Crystal & Symmetry & Case & Method & Mean atomic volume [Å^3/atom] & experiment \\
\hline
As1 B4 N1 P2 & Amm2 & - & PBEsol & 10.6 & - \\
Ge1 Hf5 N8 & I-4 & - & PBE & 13.3 & - \\
Al4 As7 Ga3 & R3m & R3m order with 14% unlike pairs & PBE & 23.6 & - \\
Al1 Cl6 Cs2 Cu1 & Fm-3m & - & PBEsol & 23.8 & - \\
Ba1 Ca1 O6 Zr2 & Amm2 & - & LDA & 13.8 & - \\
Mn1 Na1 O2 & P-1 & -3.6% biaxial strain in the (001) plane & PBEsol & 10.2 & unstrained Mn1 Na1 O2 (C2/m): volume = 10.70 Å³/atom (diffraction) \\
Cd2SeTe & P4/nmm & started as P4/nmm & r2SCAN+rVV10 & 25.4 & - \\
Mn3Co2Ni7 & P2/m & +0.8% biaxial strain in the (001) plane & MACE-MPA-0 (machine-learned potential) & 11.6 & - \\
spinel CdRh2O4 & - & - & revPBE & 12.8 & - \\
Ag1 Cs2 I6 Lu1 & Fm-3m & - & revPBE+D3(BJ) & 42.9 & - \\
Bi2 Sb2 Sn1 Te7 & P3m1 & +2.4% biaxial strain in the (0001) plane & rev-vdW-DF2 & 34.1 & - \\
As1 P1 Rb6 & P-6m2 & - & PET-OMat-S (machine-learned potential) & 43.7 & - \\